{"formula": "CsVS2", "sg": "C2/c", "case": "-2% uniaxial strain along [010]", "xc": "SevenNet-l3i5 (machine-learned potential)", "mean atomic volume [Å3/atom]": 31.7}
{"formula": "YAl2S3", "sg": "No. 164", "xc": "PET-OMat-S (machine-learned potential)", "mean atomic volume [Å3/atom]": 18.2}
{"formula": "Mo2CoB2", "sg": "No. 71", "case": "+1% biaxial strain parallel to (001)", "xc": "r²SCAN", "mean atomic volume [Å3/atom]": 10.3}
{"formula": "Ca2AuCu", "sg": "P4/mmm", "xc": "rev-vdW-DF2", "mean atomic volume [Å3/atom]": 22.8}
{"formula": "half-Heusler ScPtSb", "xc": "PET-OMat-S (machine-learned potential)", "mean atomic volume [Å3/atom]": 21.7}
{"formula": "CaCN2", "sg": "No. 12", "experimental value": "CaCN2 (R-3m): volume = 14.54 Å³/atom (diffraction)", "xc": "PET-OMAD-S (machine-learned potential)", "mean atomic volume [Å3/atom]": 14.3}
{"formula": "Hf2SiAs3", "sg": "P-4m2", "xc": "GGA-PBEsol", "mean atomic volume [Å3/atom]": 17.7}
{"formula": "Ti4ZrMo3C4", "sg": "No. 160", "xc": "HSE06", "mean atomic volume [Å3/atom]": 13.1}
{"formula": "TaW4Mo", "sg": "No. 35", "xc": "vdW-DF2", "mean atomic volume [Å3/atom]": 17.3}
{"formula": "B3AlP3As", "sg": "Amm2", "case": "at 4.5 GPa", "xc": "WC", "mean atomic volume [Å3/atom]": 13.8}
{"formula": "AgInSe2", "sg": "No. 31", "experimental value": "AgInSe2 (I-42d): volume = 27.00 Å³/atom (diffraction)", "xc": "PET-OMat-S (machine-learned potential)", "mean atomic volume [Å3/atom]": 29.3}
{"formula": "MnCo2Ga3", "sg": "No. 123", "case": "-3.6% biaxial strain parallel to (110)", "xc": "PET-OMat-S (machine-learned potential)", "mean atomic volume [Å3/atom]": 12.0}